Computed values

According to DD-PBE0, Y₂Se₂Te (P3̄m1, #164) has a calculated band gap of 1.87 eV.

In the lab, unstrained Bi2Se3 (tetradymite, R-3m) shows a band gap of 0.27 eV (298 K). At the optB88-vdW level, rhombohedral Bi₂Se₃ (-1.2% [112̄0] uniaxial strain) shows a calculated band gap of 0.25 eV.

Measurements on MgZn2O3 (alloy, P63mc) find a band gap of 3.99 eV (film, optical transmission). According to B1WC, MgZn₂O₃ (I4/mmm, #139) ((001)-plane biaxial strain: +0.8%) has a calculated band gap of 3.04 eV.

According to DFT (r2SCAN), Al₃PAsSb (C222, #21) (-1% [010] uniaxial strain) has a calculated band gap of 1.27 eV.

Measurements on Cs2ZrCl6 (Fm-3m) find an optical gap of 4.77 eV (nanostructure, UV-visible absorption onset). According to DD-RSH-CAM, Cs₂ZrCl₆ (P3̄m1, #164) has a calculated band gap of 6.96 eV.

In experiments on Ga0.25Al0.75As (alloy, F-43m), the band gap is 2.0 eV (300 K, indirect, Schottky barrier photoresponse). According to evGW0@PBEsol, ordered Ga₀.₂₅Al₀.₇₅As (P4̄3m, #215) has a calculated band gap of 1.94 eV.

At the BLYP level, BaN₂ (C2/c, #15) shows a calculated band gap of 0.00 eV.

According to DFT (PBEsol), NaO (P6̄m2, #187) has a calculated band gap of 1.52 eV.

At the TASK level, Mg3BeN2O (P4/mmm) shows a calculated band gap of 2.58 eV.

At the r2SCAN+D3(BJ)-ATM level, VReS3Te (P3m1) (on the lattice of MoReS3Te) shows a calculated band gap of 0.00 eV.

At the GW (G0W0@r2SCAN) level, BaMg₂Se₃ (Immm, #71) shows a calculated band gap of 2.96 eV.

According to DFT (r2SCAN), Pb₃GeS₄ (R3̄m, #166) has a calculated band gap of 0.48 eV.